| Crystal | Symmetry | System | expt. | Functional | Remark | Result |
|---|---|---|---|---|---|---|
| AsRhTi | Pnma, #62 | - | volume = 14.88 Å³/atom (diffraction) | r2SCAN+rVV10 | - | volume 14.8 Å³ per atom |
| CrGa4HfV | P4/nmm, #129 | - | - | DFT-r2SCAN | - | largest atomic moment 2.71 μB; magnetisation 0.10 T; size of the spin polarisation at Fermi level 16 %; lead of parallel spins over the best other order -211 meV per magnetic atom |
| BaPt | P63/mmc, #194 | - | - | r2SCAN+rVV10 | - | net magnetic moment 0.00 μB per atom |
| cesium hexafluoroplatinate(IV) | Fm-3m, #225 | - | - | DFT-r2SCAN | - | formation energy -2.41 eV per atom |
| HLa2N(10-14) | R-3m, #166 | - | - | DFT-r2SCAN | - | surface energy 0.77 J/m² |
| BaGeO9Si3 | P-6c2, #188 | - | - | DFT-PBEsol | - | formation energy -2.71 eV per atom |
| AlGeY(130) | Cmcm, #63 | - | - | DFT-r2SCAN | - | work function 3.95 eV |
| GaSb, doped with 10^20.22 cm⁻³ Zn, grown at 700 °C with anion share 0.61 | - | - | - | VASP (PBEsol with hybrid band edges) | - | log10 of the holes per cm³ 20.22; acceptor level 0.0107 eV; log10 of the compensating charge per cm³ 17.49; supersaturation -0.0937 eV |
| ZnTe, doped with 10^19.3 cm⁻³ P, grown at 650 °C with anion share 0.4 | - | - | - | VASP (PBEsol) | an upper limit | log10 of the compensating charge per cm³ 12 |
| MgCd2I6 | P-31m | (0001) surface | - | r2SCAN+rVV10 | - | surface energy 0.10 J/m² |
| DyPt2Si2 | I4/mmm, #139 | - | - | DFT-r2SCAN | 4f moments left out | net magnetic moment 0.00 μB per atom |
| Al2Se2Te | Cmc21, #36 | - | - | r2SCAN+rVV10 | - | density 4.13 g/cm³; energy above competing phases 45 meV/atom; cohesive energy 3.88 eV/atom |
| Au2Ca2Pb | P4/mbm, #127 | - | volume = 24.72 Å³/atom (293 K, diffraction) | DFT-PBE | - | volume 25.7 Å³ per atom |
| AlBaHSn(01-12) | P3m1, #156 | - | - | r2SCAN+rVV10 | may be polar | surface energy 0.90 J/m² |
| Ni3SrZn2(10-10) | P6/mmm, #191 | - | - | PET-MAD | - | transition-state energy for splitting NH3 by a learned potential, which relaxed the structures -0.82 eV; adsorption energy of whole NH3 by a learned potential, which relaxed the structures -1.27 eV; energy of NH3's fragments side by side by a learned potential, which relaxed the structures -1.78 eV |
| demicheleite-(I) (bismuth sulfoiodide) | - | (001)-oriented surface | - | r2SCAN+rVV10 | - | surface energy 0.30 J/m² |